First-principles data

DFT-PBEsol gives CaZrWO6 in P312 a modulus of rigidity (Hill average) of 50.16 GPa, a Hill-averaged Young's modulus of 130.1 GPa, an elastic tensor component C11 of 254.0 GPa, an elastic tensor component C12 of 132.3 GPa, an elastic tensor component C13 of 57.73 GPa and an elastic tensor component C33 of 101.5 GPa.
DFT-r2SCAN gives Li2MoF6 in P312 ((0001) plane strained biaxially by -1.5%) a magnetization M of 0.2 μB per atom.
DFT-r2SCAN predicts that Ba2Au6SiGe in P4mm has a theoretical band-gap energy of 0.0 eV.
In experiments on LiAlO2 (P41212) at ambient pressure, the volume is 10.43 Å³/atom (345 K, diffraction). DFT-r2SCAN gives LiAlO2 in P6_3/mmc (at p = 8 GPa) an atomic volume of 9 Å³ per atom.
MACE-MPA-0 (machine-learned potential) predicts that BaSrNb2O6 in Fm-3m (remark: without LO-TO splitting) has a maximum zone-center phonon frequency (no LO-TO splitting) of 657 cm-1.
rev-vdW-DF2 predicts that SiO2 in P-3m1 has a median optical transition energy E_med of 13.68 eV.
mBEEF predicts that KMg3CdP3 in Pmm2 has a theoretical band-gap energy of 1.7 eV.
PET-OMat-S (machine-learned potential) predicts that HgZnSe2 in Ima2 has an atomic volume of 27 Å³ per atom.